Calculated properties

aluminum phosphide (space group P4$_2$/mnm) (+3% biaxial strain in the (100) plane, other dimensions held) was studied in SG4, where its softest optical mode frequency at q = 0 (negative if unstable) equals 61.79 cm⁻¹, its average high-frequency dielectric constant equals 8.258 and its n$_{avg}$ (long-wavelength limit, mean over directions) equals 2.874. Experimentally, unstrained AlP (F-43m) has an electronic permittivity of 7.54. Experimentally, unstrained AlP (zincblende, F-43m) has a refractive index of 3 (at 500 nm). TlRbCs$_2$Cl$_4$ (space group I4/mmm) was studied in r2SCAN+D3(BJ)-ATM, where its atomic volume equals 38.3 Å^3/atom. Within DFT (PBEsol), CsRbO (space group F-43m) (remark: without LO-TO splitting) is found to have a highest optical phonon frequency at Γ of 155 cm⁻¹. Within DFT (PBEsol), TaLi$_3$S$_4$ (space group P-43m) is found to have an E$_f$ of -1.16 eV per atom. ZnAgAsS$_4$ (space group I-4) was studied in SevenNet-l3i5 (machine-learned potential), where its elastic stiffness coefficient c$_{44}$ equals 18.24 GPa, its Poisson's ratio (Hill) equals 0.277, its v$_L$ (polycrystal) equals 3.441 km s⁻¹, its aggregate shear-wave velocity V$_S$ equals 1.910 km s⁻¹ and its Debye temperature Θ$_D$ from the average sound velocity equals 224.7 K. Within HSE06 hybrid DFT, IrNbTa$_2$ (space group Fm-3m) is found to have a calculated electronic band gap of 0.00 eV. In$_5$RhLa (space group P4/mmm) was studied in r2SCAN meta-GGA, where its E$_f$ equals -0.58 eV per atom. Y$_2$SiGe (space group Amm2) was studied in GAM, where its calculated electronic band gap equals 0.00 eV. Within DD-RSH-CAM, BiKSe$_2$ (space group R3m) (at 3 GPa) is found to have a calculated E$_g$^dir of 2.139 eV. Experimentally, BiKSe2 (alloy, Fm-3m) at ambient pressure has a band gap of 0.84 eV (diffuse reflectance). Within SevenNet-0 (machine-learned potential), Sr2CaRuS6 (space group I4/m) is found to have an elastic stiffness coefficient c$_{44}$ of 16.92 GPa, a Poisson's ratio (Hill) of 0.381, a v$_L$ (polycrystal) of 4.685 km s⁻¹, an aggregate shear-wave velocity V$_S$ of 2.055 km s⁻¹ and a Debye temperature Θ$_D$ from the average sound velocity of 244.2 K. HfSc$_2$MgO$_6$ (space group R3) was studied in HSE06 hybrid DFT, where its calculated electronic band gap equals 6.41 eV. MgSc2SnN4 (space group I-42m) was studied in PET-OMat-S (machine-learned potential), where its G$_{Hill}$ equals 49.27 GPa, its Young's modulus (Voigt–Reuss–Hill average) equals 130.6 GPa, its elastic stiffness coefficient c$_{11}$ equals 161.7 GPa, its elastic stiffness coefficient c$_{12}$ equals 105.7 GPa, its elastic stiffness coefficient c$_{13}$ equals 103.8 GPa and its elastic stiffness coefficient c$_{33}$ equals 169.3 GPa. Ta$_2$PtS$_4$Se$_2$ (space group C2/m) was studied in DFT-LDA, where its calculated electronic band gap equals 0.00 eV. ZnY$_2$GeO$_6$ (space group R3) was studied in SevenNet-0 (machine-learned potential), where its elastic stiffness coefficient c$_{44}$ equals 48.32 GPa, its Poisson's ratio (Hill) equals 0.303, its v$_L$ (polycrystal) equals 5.668 km s⁻¹, its aggregate shear-wave velocity V$_S$ equals 3.014 km s⁻¹ and its Debye temperature Θ$_D$ from the average sound velocity equals 438.7 K. cubic perovskite calcium ferrate(IV) (space group Pm-3m) was studied in WC, where its density of electronic states g(E) within roughly 0.2 eV on either side of the Fermi level equals 0.211 states/eV per atom, its DOS spin polarization near E$_F$ equals -31.93 % and its largest local spin magnetic moment μ$_{spin}$ equals 2.798 Bohr magnetons. Experimentally, CaFeO3 (Pnma) has an ordered moment of 3.5 μB (for Fe, the larger of two Fe moments, in a spiral model, at 15 K, by neutron diffraction, on a powder). InGaS$_2$ (space group R3m) was studied in PET-OMat-S (machine-learned potential), where its softest optical mode frequency at q = 0 (negative if unstable) equals 49.09 cm⁻¹. GaIn$_3$P$_3$As (space group Amm2) (+2% biaxial strain in the (001) plane) was studied in SevenNet-0 (machine-learned potential), where its atomic volume equals 26.1 Å^3/atom. Within OFR2, AlGa$_4$PSb$_4$ (space group R3m) is found to have a density of electronic states g(E) within roughly 0.2 eV on either side of the Fermi level of 0.035 states/eV per atom. D022 NbPd3 (space group I4/mmm) (-0.5% biaxial strain in the (110) plane) was studied in r2SCAN meta-GGA, where its lattice parameter a equals 3.899 Å, its c-axis length equals 7.987 Å, its ρ equals 11.27 g/cc, its nearest-neighbor distance averaged over all atoms equals 2.744 Å, its shortest Nb–neighbor distance in the first coordination shell equals 2.744 Å and its longest Nb bond length in the first coordination shell equals 2.791 Å. Experimentally, unstrained NbPd3 (I4/mmm) has a = 3.87, c = 7.96 Å (diffraction). TaNO (space group C2/m) (-2.4% biaxial strain in the (001) plane) was studied in DFT (PBEsol), where its calculated E$_g$^dir equals 2.463 eV. In the lab, unstrained TaNO (C2/m) shows a smallest direct gap of 2.59 eV (powder, optical). Zn$_2$CaN$_2$ (space group P-3m1) was studied in DFT-LDA, where its atomic volume equals 11.6 Å^3/atom. Within optB88-vdW, Au3InSnBi intermetallic (space group R3, #146) (strained +1.8% in shear between [11-20] and [1-100]) is found to have a density of electronic states g(E) within roughly 0.2 eV on either side of the Fermi level of 0.412 states/eV per atom. ZnCu$_2$SiS$_2$Te$_2$ (space group C2) was studied in PET-MAD-S 1.6 (machine-learned potential), where its atomic volume equals 21.9 Å^3/atom. MgZn8 (space group I4/mmm) was studied in PET-OMat-S (machine-learned potential), where its E$_f$ equals -0.02 eV per atom.